First-principles data

## CeMoO4Cl (Pc)
BLYP results
lattice parameter along the a axis: 9.857 angstrom
cell length b: 6.044 angstrom
lattice constant c: 7.978 angstrom
angle β between lattice vectors a and c: 90.03 degrees

## ferruccite (NaBF4) (Cmcm)
HSE06 results
lattice parameter along the a axis: 6.891 angstrom
cell length b: 6.243 angstrom
lattice constant c: 6.882 angstrom
experimental value: a = 6.842, b = 6.272, c = 6.795 Å (293 K, synchrotron powder XRD, on the paper's own axes)

## GdC$_{2}$ (I4/mmm)
revPBE+D3 results
lattice parameter along the a axis: 3.682 angstrom
lattice constant c: 6.222 angstrom
experimental value: a = 3.718, c = 6.275 Å (α, tetragonal CaC2 type)

## GdRh (Pm-3m)
HSEsol results
lattice parameter along the a axis: 3.418 angstrom
experimental value: a = 3.435 Å (diffraction)

## Pt2Al3 (P-3m1)
OFR2 results
lattice parameter along the a axis: 4.197 angstrom
lattice constant c: 5.187 angstrom
experimental value: a = 4.207, c = 5.173 Å (Ni2Al3 type, powder XRD with LaB6 standard)

## CsSc(SeO$_{3}$)$_{2}$ (Pnma)
r2SCAN+rVV10 results
lattice parameter along the a axis: 17.362 angstrom
cell length b: 5.621 angstrom
lattice constant c: 6.861 angstrom
experimental value: a = 17.48, b = 5.604, c = 6.992 Å (298 K, diffraction, on the paper's own axes)

## Pb$_{2}$MnO$_{4}$ (P$\bar{4}$2$_{1}$c)
r2SCAN results
lattice parameter along the a axis: 12.896 angstrom
lattice constant c: 5.134 angstrom
experimental value: a = 12.773, c = 5.142 Å (diffraction)

## LaAl (Cmcm)
BEEF-vdW results
lattice parameter along the a axis: 9.510 angstrom
cell length b: 7.762 angstrom
lattice constant c: 5.771 angstrom

## beta-PdH
LDA results
lattice parameter along the a axis: 4.040 angstrom
experimental value: a = 4.09 Å

## orthoferrite SmFeO3 (Pnma)
r2SCANh results
lattice parameter along the a axis: 5.610 angstrom
cell length b: 7.681 angstrom
lattice constant c: 5.367 angstrom
experimental value: a = 5.595, b = 7.707, c = 5.399 Å (powder XRD, on the paper's own axes)

## Rb$_{3}$Ti$_{3}$O(PO$_{4}$)$_{3}$(P$_{2}$O$_{7}$) (Pca2$_{1}$)
RPBE results
lattice parameter along the a axis: 18.904 angstrom
cell length b: 6.428 angstrom
lattice constant c: 15.256 angstrom
experimental value: a = 18.297, b = 6.304, c = 14.794 Å (orthorhombic, single crystal, 296.15 K, single-crystal XRD, on the paper's own axes)

## EuBiW$_{2}$O$_{9}$ (Pnma)
B3LYP results
lattice parameter along the a axis: 32.794 angstrom
cell length b: 5.733 angstrom
lattice constant c: 4.034 angstrom
experimental value: a = 32.295, b = 5.652, c = 3.985 Å (293 K, diffraction, on the paper's own axes)

## Na$_{3}$MoO$_{4}$Cl (P4/nmm)
LDA results
lattice parameter along the a axis: 7.313 angstrom
lattice constant c: 5.189 angstrom
experimental value: a = 7.494, c = 5.341 Å (296 K, diffraction)

## ScCo$_{2}$ (Fd$\bar{3}$m)
LAK results
lattice parameter along the a axis: 7.060 angstrom
experimental value: a = 6.921 Å (C15 Cu2Mg type)

## Cd$_{2}$SiO$_{4}$ (Fddd)
revPBE results
lattice parameter along the a axis: 6.182 angstrom
cell length b: 10.144 angstrom
lattice constant c: 11.979 angstrom
experimental value: a = 6.011 Å (single crystal, single-crystal X-ray diffraction, on the paper's own axes)

## monoclinic HfO2 (P21/c)
BLYP results
lattice parameter along the a axis: 5.214 angstrom
cell length b: 5.237 angstrom
lattice constant c: 5.420 angstrom
angle β between lattice vectors a and c: 99.59 degrees
experimental value: a = 5.117, b = 5.175, c = 5.291 Å (on the paper's own axes)